Sr5La5CuNi4O20 in P1 was studied in r2SCAN, where its shear modulus equals 80 GPa and its Young's modulus equals 204 GPa.

The (112) face of As₄Se₃ in Pnma, No. 62 was studied in r²SCAN+rVV10, where its surface energy equals 0.18 J/m2.

Within r2SCAN, ScTa2Al4 in I4/mmm is found to have a bulk modulus of 132 GPa.

La3BiO6 in R-3 was studied in r2SCAN, where its bulk modulus equals 120 GPa.

K₆BaBr₈ in Fm-3m, No. 225 was studied in r²SCAN+rVV10, where its density equals 2.96 g/cm³, its energy above competing phases equals 39 meV/atom and its cohesive energy equals 3.36 eV/atom.

Within r2SCAN, crednerite (CuMnO₂) is found to have a bulk modulus of 129 GPa. Experimentally, it has a bulk modulus of 116 GPa (monoclinic distorted delafossite, powder, synchrotron XRD in diamond anvil cell).

Within r²SCAN+rVV10, SrMgAg₂ in Pnma, No. 62 is found to have a bulk modulus of 41 GPa.

cubic CdIn₂S₄ (pair: Cd In) was studied in PET-MAD scaled to r²SCAN, in a cluster expansion on structures that the potential relaxed and DFT didn't, where its disordering temperature by a learned potential's cluster expansion, scaled to DFT equals 1840 K, its share of antisites at 1000 K by a learned potential's cluster expansion, scaled to DFT equals 5.6 % and its ordering energy by a learned potential's cluster expansion, scaled to DFT equals 47 meV per atom.

Within r2SCAN, the (107) face of Cu₄Ag₃ in I4/mmm, No. 139 is found to have a surface energy of 1.23 J/m2.

Within r²SCAN+rVV10, the (120) face of BeSiAs₂ in Pna2₁, No. 33 is found to have a surface energy of 1.02 J/m2.

KInTe₂ in I4/mcm, No. 140 was studied in r²SCAN+rVV10, where its elongation of the equilibrium shape equals 1.74, its flatness of the equilibrium shape equals 1, its share of the equilibrium shape on its main form of face equals 40 %, its mean surface energy of the equilibrium shape equals 0.36 J/m², its formation energy of a 5 nm particle equals -0.784 eV per atom and its sphericity of the equilibrium shape equals 0.92.

BiScO₄ in P2/c, No. 13 was studied in r2SCAN, where its energy of formation equals -2.14 eV/atom.

Within HSE06, Ba₁₅CrP₄₈ in P1, No. 1 is found to have a calculated band gap of 1.21 eV.

Within G0W0@r²SCAN, before the exciton, scheelite ZrGeO₄ is found to have a calculated band gap by G0W0, before the exciton of 6.30 eV.

Within r2SCAN, Li₂GeVO₅ in P4/nmm, No. 129 (remark: the magnetic order is undecided) is found to have a largest atomic moment of 0.70 μB, a magnetisation of 0.00 T and a lead of parallel spins over the best other order of 0.0 meV per magnetic atom.

ordered In₀.₂₅Ga₀.₇₅N in Pmn2₁, No. 31 was studied in HSE06, where its calculated band gap equals 2.39 eV. Measurements on In0.25Ga0.75N (alloy, P63mc) find a band gap of 2.55 eV (film, 105 nm, 295 K, optical transmission).